tetragonal HfTiAu2 (P4mm), -2.25% biaxial strain in the (001) plane; r²SCAN; lowest ω_opt(Γ) (< 0 if imaginary) 100.2 1/cm
rhombohedral GaAl2B2P5 (R3m); PET-OMat-S (machine-learned potential); E_form -0.3 eV atom⁻¹
PtAg2Cu3 (P-6m2); HSE06; elastic stiffness constant C33 207.5 GPa; elastic stiffness constant C44 28.73 GPa; ν_VRH 0.343; longitudinal wave velocity of the polycrystalline aggregate 4.072 km s⁻¹; transverse sound velocity vt of the polycrystalline aggregate 1.993 km s⁻¹; Debye temperature derived from elastic moduli 272.8 K
trigonal LiLuSTe (P3m1); HSE06; theoretical direct band gap 3.594 eV
tetragonal Cu2AlInSe4 (I-4); PBEsol; E_form -0.5 eV atom⁻¹
monoclinic Sn5GeSi3C3 (Cm), -1% biaxial strain in the (010) plane; CHGNet 0.3.0 (machine-learned potential); lowest ω_opt(Γ) (< 0 if imaginary) 41.78 1/cm
monoclinic Ta3Nb3As3Sb2P (C2); vdW-DF2 (remark: without LO-TO splitting); highest phonon wavenumber at q = 0 (without LO–TO splitting) 310 1/cm
rhombohedral Mg3InGaO6 (R3m); LDA; mean atomic volume 11 Å³ per atom
orthorhombic Ca2Cl3F (Pmn21); PBEsol; mean electronic dielectric constant ε∞ 3.180; long-wavelength index of refraction (isotropic average) 1.783
tetragonal YAgOSe (P4/nmm); PBEsol; electron effective mass 0.20 m_e
rhombohedral Cd2Zn3SSe4 (R3m), -4.5% biaxial strain in the (11-20) plane; PBEsol; E_strained − E_unstrained 30.93 meV per atom; mean biaxial stress (tension positive) -4.508 GPa
cubic Ta3W5 (Im-3m); r2SCAN+rVV10; electronic DOS in a window of about ±0.2 eV centered on the Fermi energy 0.491 states/eV per atom
rhombohedral Al2NP (R3m), -3.6% biaxial strain in the (0001) plane, other dimensions held; HSE06+D3(BJ); E_strained − E_unstrained 36.42 meV per atom; mean biaxial stress (tension positive) -12.20 GPa
tetragonal AgY2ScC (P4/mmm); PET-MAD-S 1.6 (machine-learned potential); compression modulus 81 GPa
rhombohedral Na3MoO3F3 (R3), -3% biaxial strain in the (0001) plane; r²SCAN; lattice constant a 5.423 Å; lattice parameter c 14.96 Å; ρ_calc 3.528 g/cm3; average nearest-neighbor distance 2.006 Å; shortest bond length from Na to its first coordination sphere 2.201 Å; longest Na bond length in the first coordination shell 2.397 Å; vs expt.: unstrained Na3MoO3F3 (R3): a = 5.631, c = 14.546 Å (diffraction)
BaAu2B2 (I4/mmm); MS2 (remark: doubtful: it includes the strain energy of another functional's geometry); E_form 0.3 eV atom⁻¹